Calculations on Zr2Ni (I4/mcm) with optB88-vdW yield a near-Fermi-level density of states (DOS, window half-width ≈ 0.2 eV) of 1.057 states/eV per atom.

Calculations on Ni6In2BiSb (Pmm2) (+1% biaxial strain in the (100) plane, other dimensions held) with rSCAN yield a near-Fermi-level density of states (DOS, window half-width ≈ 0.2 eV) of 0.568 states/eV per atom.

With r2SCAN+rVV10, we obtain for CuSn3O4 (P4mm) a near-Fermi-level density of states (DOS, window half-width ≈ 0.2 eV) of 0.201 states/eV per atom.

Calculations on PrBi2O4Br (P4/mmm) with r2SCAN meta-GGA yield a near-Fermi-level density of states (DOS, window half-width ≈ 0.2 eV) of 0.337 states/eV per atom, a spin polarization near the Fermi level of 92.67 % and a largest single-site spin moment (m_max) of 1.746 Bohr magnetons.

Calculations on Au4InGe (P-6m2) with r2SCAN meta-GGA yield a near-Fermi-level density of states (DOS, window half-width ≈ 0.2 eV) of 0.311 states/eV per atom.

Calculations on LaAgZn (P-6m2) with GGA-PBE yield a near-Fermi-level density of states (DOS, window half-width ≈ 0.2 eV) of 0.774 states/eV per atom.

Calculations on YCo2Si2 (I4/mmm) with GGA-PBE yield a near-Fermi-level density of states (DOS, window half-width ≈ 0.2 eV) of 0.532 states/eV per atom.

Calculations on ordered PtGe0.5Si0.5 (Pmn21) (-3% biaxial strain in the (001) plane) with GGA-PBEsol yield a near-Fermi-level density of states (DOS, window half-width ≈ 0.2 eV) of 0.254 states/eV per atom.

With GGA-PBE, we obtain for InGa2N2Sb (P3m1) a near-Fermi-level density of states (DOS, window half-width ≈ 0.2 eV) of 0.239 states/eV per atom.

Calculations on BiPFe2O6 (R3m) (no spin) with DFT-LDA yield a near-Fermi-level density of states (DOS, window half-width ≈ 0.2 eV) of 0.842 states/eV per atom.

With r2SCAN meta-GGA, we obtain for hexagonal close-packed Al a near-Fermi-level density of states (DOS, window half-width ≈ 0.2 eV) of 0.386 states/eV per atom, an average band velocity magnitude at E_F of 15.20 10⁵ m/s, a VRH shear modulus G of 31.52 GPa, a Hill-averaged Young's modulus of 84.62 GPa, an elastic stiffness constant C11 of 150.2 GPa and an elastic stiffness constant C12 of 69.78 GPa. Experimentally, Al (fcc, Fm-3m) has a shear modulus of 26.2 GPa and a Young's modulus of 70 GPa.

With GGA-PBE, we obtain for BaY2MnO5 (Immm) a near-Fermi-level density of states (DOS, window half-width ≈ 0.2 eV) of 0.218 states/eV per atom, a spin polarization near the Fermi level of -46.08 % and a largest single-site spin moment (m_max) of 3.810 Bohr magnetons.

With GGA-PBEsol, we obtain for a nanosheet of TaMoSe4 (-2% uniaxial strain in its plane, at right angles to a shortest lattice vector) a near-Fermi-level density of states (DOS, window half-width ≈ 0.2 eV) of 0.654 states/eV per atom, an energy relative to the unstrained structure of 4.494 meV per atom and a 2D uniaxial stress σ (positive in tension) of -2.021 N/m.

With BLYP, we obtain for GaAl2 (P-3m1) (-1.2% biaxial strain in the (0001) plane) a near-Fermi-level density of states (DOS, window half-width ≈ 0.2 eV) of 0.406 states/eV per atom, an average band velocity magnitude at E_F of 13.13 10⁵ m/s and an energy relative to the unstrained structure of 2.269 meV per atom.

With GFN1-xTB (tight binding), we obtain for NbWS3Se (P3m1) (-1.2% biaxial strain in the (0001) plane) (remark: doubtful: the average over energy may be far from the value at the Fermi level itself, and can even change the other way) a near-Fermi-level density of states (DOS, window half-width ≈ 0.2 eV) of 0.757 states/eV per atom.

Calculations on TiTaSiGe (Pmmn) with GGA-PBE yield a near-Fermi-level density of states (DOS, window half-width ≈ 0.2 eV) of 0.468 states/eV per atom.

Calculations on WTiCN (P2/m) with TPSS yield a near-Fermi-level density of states (DOS, window half-width ≈ 0.2 eV) of 0.512 states/eV per atom.

Calculations on SiC (R-3m) with vdW-DF-C09 yield a near-Fermi-level density of states (DOS, window half-width ≈ 0.2 eV) of 0.314 states/eV per atom.

With GGA-PBE, we obtain for PtPd (R-3m) (on the lattice of CoPd) a near-Fermi-level density of states (DOS, window half-width ≈ 0.2 eV) of 1.586 states/eV per atom, an average band velocity magnitude at E_F of 3.881 10⁵ m/s, an orientationally averaged unscreened plasma frequency of 8.572 eV, a free-carrier plasma energy in the ab plane of 8.580 eV, a Drude plasma energy ħω_p along the c axis of 8.557 eV and an orientation-averaged ρλ product of 3.856 10⁻¹⁶ Ω m².

Calculations on Li2PtGa (F-43m) (+3% biaxial strain in the (110) plane) with optB88-vdW yield a near-Fermi-level density of states (DOS, window half-width ≈ 0.2 eV) of 0.347 states/eV per atom and an average band velocity magnitude at E_F of 8.367 10⁵ m/s.

With GGA-PBEsol, we obtain for ZrHf2C2Si (P3m1) (-3.6% biaxial strain in the (0001) plane, other dimensions held) a near-Fermi-level density of states (DOS, window half-width ≈ 0.2 eV) of 0.238 states/eV per atom, an energy relative to the unstrained structure of 56.55 meV per atom and a mean biaxial stress (tension positive) of -18.58 GPa.

Calculations on TiVSi2 (Pmmm) (+3.6% shear strain between [100] and [010]) with DFT-LDA yield a near-Fermi-level density of states (DOS, window half-width ≈ 0.2 eV) of 0.678 states/eV per atom, an average band velocity magnitude at E_F of 3.883 10⁵ m/s, an energy relative to the unstrained structure of 10.05 meV per atom and a shear stress of 6.877 GPa.

Calculations on TaS2 (R-3m) with PBE+D3(BJ) yield a near-Fermi-level density of states (DOS, window half-width ≈ 0.2 eV) of 0.478 states/eV per atom.

Calculations on AuAg3 (Cmmm) with GGA-PBE yield a near-Fermi-level density of states (DOS, window half-width ≈ 0.2 eV) of 0.291 states/eV per atom.

With r2SCAN meta-GGA, we obtain for Mg4Ag3Au (Im-3m) (-1.5% biaxial strain in the (001) plane) a near-Fermi-level density of states (DOS, window half-width ≈ 0.2 eV) of 0.275 states/eV per atom.

With GGA-PBE, we obtain for MnVAsSb (P3m1) (at 2 GPa) a near-Fermi-level density of states (DOS, window half-width ≈ 0.2 eV) of 0.749 states/eV per atom, an average band velocity magnitude at E_F of 2.178 10⁵ m/s, a spin polarization near the Fermi level of -14.64 % and a largest single-site spin moment (m_max) of 2.689 Bohr magnetons.

With DFT-LDA, we obtain for L10 FePt (P4/mmm) (+1.5% biaxial strain in the (001) plane, other dimensions held) a near-Fermi-level density of states (DOS, window half-width ≈ 0.2 eV) of 0.691 states/eV per atom, an average band velocity magnitude at E_F of 4.804 10⁵ m/s, a spin polarization near the Fermi level of -29.57 %, a largest single-site spin moment (m_max) of 2.740 Bohr magnetons, an energy relative to the unstrained structure of 9.233 meV per atom and a mean biaxial stress (tension positive) of 7.707 GPa. Experimentally, FePt (P4/mmm) has an ordered moment of 2.8 μB (for Fe, by neutron diffraction, on a bulk sample).

Calculations on antiperovskite La3AlC (-3% biaxial strain in the (001) plane) with GGA-PBEsol (remark: doubtful: the k-mesh, or the interpolation on it, may be too coarse) yield a near-Fermi-level density of states (DOS, window half-width ≈ 0.2 eV) of 0.760 states/eV per atom.

With GGA-PBEsol, we obtain for zinc-blende TaC a near-Fermi-level density of states (DOS, window half-width ≈ 0.2 eV) of 0.358 states/eV per atom, an average band velocity magnitude at E_F of 6.982 10⁵ m/s, a VRH shear modulus G of 82.38 GPa, a Hill-averaged Young's modulus of 221.5 GPa, an elastic stiffness constant C11 of 337.7 GPa and an elastic stiffness constant C12 of 187.4 GPa. In experiments on TaC (B1, Fm-3m), the shear modulus is 220 GPa (300 K). In experiments on TaC (Fm-3m), the Young's modulus is 560 GPa.

Calculations on Hf2Ag (I4/mmm) with GGA-PBE yield a near-Fermi-level density of states (DOS, window half-width ≈ 0.2 eV) of 0.411 states/eV per atom and an average band velocity magnitude at E_F of 4.658 10⁵ m/s.

With AM05, we obtain for TaNbCN (Pmm2) a near-Fermi-level density of states (DOS, window half-width ≈ 0.2 eV) of 0.524 states/eV per atom.

With GGA-PBEsol, we obtain for a sheet of TaMo3Se8 a near-Fermi-level density of states (DOS, window half-width ≈ 0.2 eV) of 0.453 states/eV per atom.